Calculated properties

Compound; Space group; Case; Functional; Remark; Result; expt.
Sr3PCl3; No. 221; -; PET-OMAD-S (machine-learned potential); -; volume 30.2 Å³ per atom; -
ZnPSe3; No. 148; -; rVV10; -; volume 23.6 Å³ per atom; -
RuTaCN; No. 38; -; r2SCAN+SOC; -; volume 10.5 Å³ per atom; -
DyCuP2; I-4m2; -; PET-OMat-S (machine-learned potential); -; volume 17.7 Å³ per atom; -
CsAlSe2; Ama2; -; vdW-DF-cx; doubtful: it includes the strain energy of another functional's geometry; formation energy -1.16 eV per atom; -
TiNbRu3Al; No. 38; -; DFT-PBEsol; -; formation energy -0.64 eV per atom; -
T′-lanthanum copper oxide; -; -; DFT-PBEsol; -; volume 14.0 Å³ per atom; La2CuO4 (Cmce): volume 13.63 Å³/atom (diffraction)
In6AlP6Sb; No. 160; -; DFT-r2SCAN; -; volume 26.2 Å³ per atom; -
Cs3BS2O; No. 6; -; DFT-HSE06; -; calculated band gap 2.28 eV; -
ZrCuAg2; No. 119; cell parameters taken from ZrAuAg2; DFT-PBEsol; -; "resistivity times mean free path, ρλ (in the basal plane) 10.49 10⁻¹⁶ Ω m²; resistivity times mean free path, ρλ (along c) 17.22 10⁻¹⁶ Ω m²"; -
Sr2ZrAlO6; No. 225; -; DFT (LDA); -; formation energy -3.34 eV per atom; -
NbMoSi; No. 69; -; DFT-PBEsol; -; phonon-limited resistivity at 300 K 40.0 μΩ cm; -
Na2Te5; No. 12; -; PET-OMat-S (machine-learned potential); without LO-TO splitting; highest zone-center phonon 151 cm⁻¹; -
Hf2AlC MAX phase; P63/mmc; on the lattice of Hf2GaC; DFT-PBEsol; -; lowest optical phonon at the zone centre (negative if imaginary) 57.33 cm⁻¹; -
cinnabar (mercuric sulfide); -; -; DD-r2SCANH; -; calculated band gap 2.35 eV; band gap 2.1 eV (red HgS)
IrCd2; No. 225; -; MS0; -; "density of states within about 0.2 eV of the Fermi level 0.456 states/eV per atom; mean Fermi velocity 5.812 10⁵ m/s"; -